Crystal; Symmetry; Case; Functional; Remark; Result; experiment
Mo4Ge3Si5; P4/nmm; compare: mixture; RPBE; -; "RPBE equilibrium volume 14.45 A^3/atom; E_form (GGA-RPBE) -0.314 eV atom⁻¹"; -
ScZrNi; P4/mbm; compare: structure; RPBE; -; "RPBE equilibrium volume 19.36 A^3/atom; E_form (GGA-RPBE) -0.285 eV atom⁻¹; maximum atomic moment m_max at the RPBE level 0.00 μB"; -
Li9Co8Al19; P-31m; compare: mixture; RPBE; -; "RPBE equilibrium volume 13.23 A^3/atom; E_form (GGA-RPBE) -0.327 eV atom⁻¹"; -
Sm3Y2Pt2Bi; I-42m; compare: mixture; RPBE; 4f levels left out; "RPBE equilibrium volume 28.21 A^3/atom; E_form (GGA-RPBE) -0.886 eV atom⁻¹"; -
Lu6PtGe2Si8; Pmm2; compare: mixture; RPBE; -; "RPBE equilibrium volume 19.41 A^3/atom; E_form (GGA-RPBE) -0.640 eV atom⁻¹"; -
Ti6Pt7Ge3As4; R3; compare: mixture; RPBE; -; "RPBE equilibrium volume 19.10 A^3/atom; E_form (GGA-RPBE) -0.748 eV atom⁻¹"; -
NaCe2Y5Th2N10; P3m1; compare: mixture; RPBE; -; "RPBE equilibrium volume 16.17 A^3/atom; E_form (GGA-RPBE) -1.319 eV atom⁻¹; maximum atomic moment m_max at the RPBE level 0.20 μB"; -
Ba5BeTa24O66; P1; compare: mixture; RPBE; -; "RPBE equilibrium volume 13.98 A^3/atom; E_form (GGA-RPBE) -2.721 eV atom⁻¹"; -
La2N3H3; C2/m; compare: mixture; RPBE; -; "RPBE equilibrium volume 15.24 A^3/atom; E_form (GGA-RPBE) -0.734 eV atom⁻¹"; -
TiRhAs; Pnma; compare: structure; RPBE; -; "RPBE equilibrium volume 15.50 A^3/atom; E_form (GGA-RPBE) -0.829 eV atom⁻¹"; volume 14.88 Å³/atom (diffraction)
BiSI; P-3m1; compare: structure; RPBE; -; "RPBE equilibrium volume 44.42 A^3/atom; E_form (GGA-RPBE) -0.392 eV atom⁻¹"; BiSI (Pnma): volume 29.62 Å³/atom (diffraction), formation enthalpy -121.2 kJ/mol (powder, 298 K, EMF with an ionic-liquid electrolyte)
TiNb10VB24; P-6m2; compare: mixture; RPBE; -; "RPBE equilibrium volume 9.24 A^3/atom; E_form (GGA-RPBE) -0.741 eV atom⁻¹; maximum atomic moment m_max at the RPBE level 0.00 μB"; -
Sc6FePd2; P-62m; compare: mixture; RPBE; -; "RPBE equilibrium volume 20.79 A^3/atom; E_form (GGA-RPBE) -0.416 eV atom⁻¹; maximum atomic moment m_max at the RPBE level 1.00 μB"; -
Mg5Tc2N8; Pm; compare: mixture; RPBE; -; "RPBE equilibrium volume 14.39 A^3/atom; E_form (GGA-RPBE) -0.358 eV atom⁻¹"; -
LaCo3Al3; P4/nmm; compare: mixture; RPBE; -; "RPBE equilibrium volume 16.00 A^3/atom; E_form (GGA-RPBE) -0.460 eV atom⁻¹; maximum atomic moment m_max at the RPBE level 0.00 μB"; -
NiTe3; P-3m1; compare: mixture; RPBE; -; "RPBE equilibrium volume 26.47 A^3/atom; E_form (GGA-RPBE) -0.055 eV atom⁻¹"; -
Tb6Mg23; Fm-3m; compare: mixture; RPBE; 4f levels left out; "RPBE equilibrium volume 25.87 A^3/atom; E_form (GGA-RPBE) -0.055 eV atom⁻¹"; -
Ca3ZnO4; I-43m; compare: mixture; RPBE; -; "RPBE equilibrium volume 13.56 A^3/atom; E_form (GGA-RPBE) -2.319 eV atom⁻¹"; -
chalcopyrite AuInTe2; -; compare: mixture; RPBE; -; "RPBE equilibrium volume 35.83 A^3/atom; E_form (GGA-RPBE) -0.268 eV atom⁻¹"; -
G-phase V6Ni16Si7; -; compare: elements; RPBE; -; "RPBE equilibrium volume 11.98 A^3/atom; E_form (GGA-RPBE) -0.452 eV atom⁻¹; maximum atomic moment m_max at the RPBE level 1.42 μB"; -
Fe4BP2; I4/mcm; compare: mixture; RPBE; -; "RPBE equilibrium volume 10.98 A^3/atom; E_form (GGA-RPBE) -0.298 eV atom⁻¹; maximum atomic moment m_max at the RPBE level 1.56 μB"; -
Co3CdN; Pm-3m; compare: elements; RPBE; -; "RPBE equilibrium volume 11.67 A^3/atom; E_form (GGA-RPBE) 0.125 eV atom⁻¹; maximum atomic moment m_max at the RPBE level 1.11 μB"; volume 11.34 Å³/atom (diffraction)
CoBe2; Cmmm; compare: elements; RPBE; -; "RPBE equilibrium volume 8.67 A^3/atom; E_form (GGA-RPBE) -0.246 eV atom⁻¹; maximum atomic moment m_max at the RPBE level 0.00 μB"; -
CrAl3C3; P63/mmc; compare: mixture; RPBE; -; "RPBE equilibrium volume 11.05 A^3/atom; E_form (GGA-RPBE) 0.067 eV atom⁻¹; maximum atomic moment m_max at the RPBE level 2.41 μB"; -
SrCa2N2; C2/m; compare: mixture; RPBE; -; "RPBE equilibrium volume 20.29 A^3/atom; E_form (GGA-RPBE) -0.504 eV atom⁻¹"; -
BaTi4O3N3; I4/mmm; compare: mixture; RPBE; -; "RPBE equilibrium volume 12.13 A^3/atom; E_form (GGA-RPBE) -2.099 eV atom⁻¹"; -
ScCuSb; F-43m; compare: mixture; RPBE; -; "RPBE equilibrium volume 20.87 A^3/atom; E_form (GGA-RPBE) -0.467 eV atom⁻¹"; -
Sc2HfIr; Cmcm; compare: mixture; RPBE; -; "RPBE equilibrium volume 21.63 A^3/atom; E_form (GGA-RPBE) -0.524 eV atom⁻¹"; -
Hf2AlN MAX phase; -; compare: mixture; RPBE; -; "RPBE equilibrium volume 16.15 A^3/atom; E_form (GGA-RPBE) -0.951 eV atom⁻¹"; -
Hf4Pd7Zn4; P-43m; compare: mixture; RPBE; -; "RPBE equilibrium volume 17.57 A^3/atom; E_form (GGA-RPBE) -0.563 eV atom⁻¹"; -
CoMn3MoN5; P63mc; compare: mixture; RPBE; -; "RPBE equilibrium volume 9.39 A^3/atom; E_form (GGA-RPBE) -0.058 eV atom⁻¹; maximum atomic moment m_max at the RPBE level 3.13 μB"; -
MgB2C2; Cmce; compare: elements; RPBE; -; "RPBE equilibrium volume 9.86 A^3/atom; E_form (GGA-RPBE) -0.134 eV atom⁻¹"; -